{"compound": "monoclinic ordered Ge₀.₅Si₀.₅P", "space_group": "Cm, no. 8", "method": "DFT-LDA", "remark": "doubtful: the gap is so narrow that the bands may be inverted", "mh* (harmonic average over directions) [m0]": 0.304}
{"compound": "(11-20)-oriented trigonal InAl₂N₂As surface", "space_group": "P3m1, no. 156", "system": "d_slab = 7.0 Å", "method": "GGA-PBEsol", "ionization potential (IP) [eV]": 4.69}
{"compound": "baddeleyite (zirconia)", "method": "DFT-LDA", "computed energy band gap [eV]": 3.62, "measured": "band gap 5.5 eV"}
{"compound": "orthorhombic HfZrNbN₃", "space_group": "Imm2, no. 44", "method": "PET-OMat-S (machine-learned potential)", "formation energy [eV/atom]": -1.55}
{"compound": "(11-20)-oriented trigonal InAuNiSn surface", "space_group": "P3m1, no. 156", "system": "d_slab = 8.4 Å", "method": "GGA-PBE", "specific surface energy [J m⁻²]": 0.83}
{"compound": "B1 niobium carbide", "method": "r2SCAN meta-GGA", "electronic DOS in a window of about ±0.2 eV centered on the Fermi energy [states/eV per atom]": 0.353, "mean Fermi speed [10⁵ m/s]": 8.472}
{"compound": "orthorhombic Mg₅Cd₂Se₇", "space_group": "Immm, no. 71", "method": "r2SCAN meta-GGA", "atomic volume [Å3/atom]": 21.3}
{"compound": "trigonal platinum disulfide (PtS₂)", "space_group": "P-3m1, no. 164", "system": "two-dimensional structure, number of layers: 3", "method": "LAK", "ionization potential (IP) [eV]": 5.73}
{"compound": "monoclinic Cd₂Bi₂S₄IBr", "space_group": "Cm, no. 8", "method": "GGA-PBEsol", "conduction-band effective mass [m0]": 0.30}
{"compound": "trigonal TaNbC", "space_group": "P3m1, no. 156", "system": "point defect Ta(Nb)⁰, vs. pure elements, 27 atoms/cell", "method": "GGA-PBE", "ΔEf [eV]": -0.13}
{"compound": "CrPtTe2", "space_group": "P-3m1", "system": "(11-20) surface, 8.3 Å film", "method": "DFT-LDA", "remark": "doubtful", "spin polarisation in the vicinity of the Fermi level [%]": 21.34}
{"compound": "CrMnTe2", "space_group": "P4/mmm", "system": "(110) surface, 11.5 Å film", "method": "DFT-LDA", "total magnetic moment per atom [μ_B/atom]": 2.14}
{"compound": "trigonal WSSe", "space_group": "P3m1, no. 156", "system": "two-dimensional structure, number of layers: 1", "method": "HSE06@PBE", "remark": "doubtful", "E_vac − E_CBM [eV]": 3.65}
{"compound": "trigonal Ga₂NAs", "space_group": "P3m1, no. 156", "system": "point defect Ga(As)⁰, periodic cell with 36 atoms", "method": "r2SCAN meta-GGA", "electronic DOS in a window of about ±0.4 eV centered on the Fermi energy [states/eV per atom]": 0.104}
{"compound": "(10-10)-oriented trigonal TaNb₂C₃ surface", "space_group": "P-3m1, no. 164", "system": "d_slab = 10.9 Å", "method": "GGA-PBE", "WF [eV]": 4.11}
{"compound": "SnBiSbTe₄", "system": "two-dimensional structure", "method": "HSE06 hybrid DFT", "remark": "doubtful", "E_vac − E_CBM [eV]": 4.31}
{"compound": "triclinic ScAlBr₂Cl₄", "space_group": "P-1, no. 2", "method": "MS2", "remark": "doubtful: it includes the strain energy of another functional's geometry", "mixing energy relative to ScAlCl₆ and ScAlBr₆ in the R-3 structure [meV per atom]": 10.56}
{"compound": "orthorhombic boron nitride (BN)", "space_group": "Fmm2, no. 42", "system": "two-dimensional structure, number of layers: 1", "method": "r2SCAN meta-GGA", "remark": "doubtful: it includes the strain energy of another functional's geometry", "formation energy [eV/atom]": -1.40}
{"compound": "tetragonal niobium phosphide (NbP)", "space_group": "I4₁md, no. 109", "system": "point defect Vac(P)⁰, Nb-rich environment, 36 atoms per supercell", "method": "SevenNet-0 (machine-learned potential)", "ΔEf [eV]": 0.97}
{"compound": "(10-11)-oriented rhombohedral Pt₂Cu₃ surface", "space_group": "R-3m, no. 166", "system": "d_slab = 4.6 Å", "method": "PET-MAD-S 1.6 (machine-learned potential)", "specific surface energy [J m⁻²]": 1.97}
{"compound": "trigonal Ti₄BNS₂", "space_group": "P-3m1, no. 164", "system": "point defect C(N), 1 in every 4 substituted", "method": "GGA-PBEsol", "unit cell dimension a [Å]": 3.195, "c lattice constant [Å]": 11.14, "mean dopant–neighbour distance over the 6 closest atoms [Å]": 2.133, "per-atom volume change ΔV/V0 [%]": 0.346}
{"compound": "cubic spinel cadmium chromite", "system": "point defect Al(Cd), 1 in every 4 substituted", "method": "GGA-PBEsol", "remark": "doubtful: the moment doesn't fit the electron count, so bands are partly filled on this k-mesh", "M_tot per cell [Bohr magnetons]": 23.81, "maximum atom-resolved spin moment [Bohr magnetons]": 2.823}
{"compound": "hcp Co", "space_group": "P63/mmc", "system": "(0001) surface, 5.9 Å film", "method": "GGA-PBE", "remark": "doubtful: it includes the strain energy of another functional's geometry", "specific surface energy [J m⁻²]": 2.15, "measured": "Co (β (HCP), P63/mmc): mean surface energy 2.1 J/m²"}
{"compound": "AlN", "system": "(001) film, about 10 Å thick, with In for the outermost Al", "method": "GGA-PBEsol", "ionization potential (IP) [eV]": 2.02}
{"compound": "Li₆VCl₈ Suzuki phase", "system": "point defect Va(Li)⁰, vs. pure elements, 30 atoms/cell", "method": "GGA-PBE", "remark": "doubtful: it includes the strain energy of another functional's geometry", "ΔEf [eV]": 2.18}
{"compound": "(100)-oriented tetragonal LiLaBi₂ surface", "space_group": "P4/nmm, no. 129", "system": "d_slab = 6.8 Å", "method": "GGA-PBEsol", "specific surface energy [J m⁻²]": 0.96}
{"compound": "monoclinic ordered Hf₀.₂₅Zr₀.₇₅O₂", "space_group": "C2/m, no. 12", "method": "HSE06 hybrid DFT", "computed energy band gap [eV]": 5.36}
{"compound": "(100)-oriented tetragonal HfCoNiSi₂ surface", "space_group": "I-4m2, no. 119", "system": "d_slab = 3.7 Å", "method": "GGA-PBE", "WF [eV]": 4.38}
{"compound": "(11-20)-oriented rhombohedral PbSnSSe surface", "space_group": "R3m, no. 160", "system": "d_slab = 6.3 Å", "method": "GGA-PBEsol", "specific surface energy [J m⁻²]": 0.47}
{"compound": "trigonal TiZr₂N₃", "space_group": "P-3m1, no. 164", "system": "point defect Bᵢ⁰, vs. pure elements, 24 atoms/cell", "method": "PET-MAD-S 1.6 (machine-learned potential)", "ΔEf [eV]": 4.42}
{"compound": "TiW₂SSe₅", "system": "two-dimensional structure", "method": "GGA-PBE", "ΔE_mix vs. isostructural 2D Ti₃SSe₅ and 2D W₃SSe₅ [meV per atom]": 24.92}
{"compound": "(001)-oriented β-ruthenium tetraphosphide surface", "space_group": "P-1, no. 2", "system": "d_slab = 11.7 Å", "method": "GGA-PBE", "computed minimum direct energy gap [eV]": 0.313, "measured": "bulk RuP4 (h, triclinic, P-1): band gap 0.64 eV (powder, 400 to 550 K, thermal gap, twice the resistivity activation energy, resistivity vs temperature)"}